Calculated properties

According to PBE, Mn2AlB2 MAB phase in Cmmm (-1.2% uniaxial strain along [100]) has a volume of 9.0 Å³/atom. When unstrained Mn2AlB2 (Cmmm) is measured, the volume is 9.35 Å³/atom (diffraction).
At the LDA level, B2 nickel monoaluminide in Pm-3m shows a volume of 11.4 Å³/atom. As measured, it has a volume of 11.96 Å³/atom (diffraction).
At the PET-MAD-S 1.6 (machine-learned potential) level, Hf2Mo3C5 in R-3m (+1% biaxial strain in the (0001) plane) shows a volume of 11.2 Å³/atom.
According to PBE, K4ZnAs2 in R-3m has a volume of 37.5 Å³/atom. Experiment gives it a volume of 36.67 Å³/atom (293 K, diffraction).
At the PBE level, Mn2Fe2Ni in Fmm2 shows a volume of 11.3 Å³/atom.
According to PBEsol, Mn2PtPd5 in P4/mmm (-1.6% biaxial strain in the (110) plane) has a volume of 14.1 Å³/atom.
According to LDA, Ba2TiNbO6 in Fm-3m has a volume of 12.8 Å³/atom.
According to PET-OMat-S+D3(BJ) (machine-learned potential), anatase (titanium dioxide) (-1% uniaxial strain along [110]) has a volume of 11.5 Å³/atom. Experiment gives unstrained TiO2 (I41/amd) a volume of 11.17 Å³/atom (diffraction).
According to optB86b-vdW, InBNP in P-6m2 has a volume of 17.2 Å³/atom.
At the LDA level, Sn2SSe3 in P-6m2 (remark: doubtful: it relaxed to a cell whose proportions differ from the given one's by over 8%) shows a volume of 23.4 Å³/atom.
According to LDA, ZrMoN2 in P-3m1 (at 5 GPa) has a volume of 10.5 Å³/atom.
At the rigid-ion Morse (force field) level, ZrTiO4 in I-4m2 (-3% biaxial strain in the (001) plane) shows a volume of 12.6 Å³/atom.
At the MACE-MPA-0 (machine-learned potential) level, Ge5Si7 in Cm (+0.5% biaxial strain in the (001) plane) shows a volume of 21.6 Å³/atom.
According to PBEsol, Al4Sb3P in P-43m (-1% biaxial strain in the (001) plane) has a volume of 26.6 Å³/atom.
At the MACE-MPA-0 (machine-learned potential) level, TaVS5 in I4mm shows a volume of 32.5 Å³/atom.
According to PBE, RbAu3S2 in C2/m has a volume of 30.0 Å³/atom.
At the PET-OMat-S (machine-learned potential) level, TiFePdSi2 in I-4m2 shows a volume of 14.2 Å³/atom.
According to MACE-MPA-0 (machine-learned potential), K2SnCl6 in P21/c has a volume of 31.0 Å³/atom. Measurements on K2SnCl6 (P4/mnc) find a volume of 27.61 Å³/atom (diffraction).
According to PBE+U, Cs2RbFe2F9 in P63/mmc has a volume of 19.0 Å³/atom.
At the PET-OMAD-S (machine-learned potential) level, KIr4O8 in I4/m shows a volume of 12.0 Å³/atom. Experimentally, it has a volume of 12.23 Å³/atom (110 K, diffraction).
According to SevenNet-l3i5 (machine-learned potential), wurtzite ZnO in P63mc (-1% uniaxial strain along [1-100]) has a volume of 12.4 Å³/atom. In the lab, unstrained ZnO (P63mc) shows a volume of 11.90 Å³/atom (293 K, diffraction).
According to PET-MAD-S 1.6 (machine-learned potential), B1 lanthanum monotelluride has a volume of 33.6 Å³/atom. Measurements on it find a volume of 33.32 Å³/atom (diffraction).
At the PET-OMat-S (machine-learned potential) level, FeCoPdRh in Pmmm shows a volume of 13.3 Å³/atom.
According to PET-MAD-S 1.6 (machine-learned potential), C3GeSi6 in R3m has a volume of 13.9 Å³/atom.